DFT results

Formula  Space group  System  experimental value  Method  Result
InGa3P3As  Pm  neutral P-on-In antisite, 32-atom cell  -  evGW0@PBEsol  calculated gap between filled and empty levels 0.726 eV
Ca₂CuFeO₃S  P4/nmm, #129  (100) face, 9.4 Å slab  -  PBEsol  surface energy 0.84 J/m²
UCuPO  P4/nmm, #129  -  ordered moment 2.42 μB (for U, 2 K, neutron powder diffraction)  HISS  largest spin moment on one atom 1.709 μB
Cd₂Hg₃Se₂TeS₂  Pm, #6  -  -  Stillinger-Weber (force field)  transverse speed of sound in a polycrystal 1.812 km/s; elastic Debye temperature 199.2 K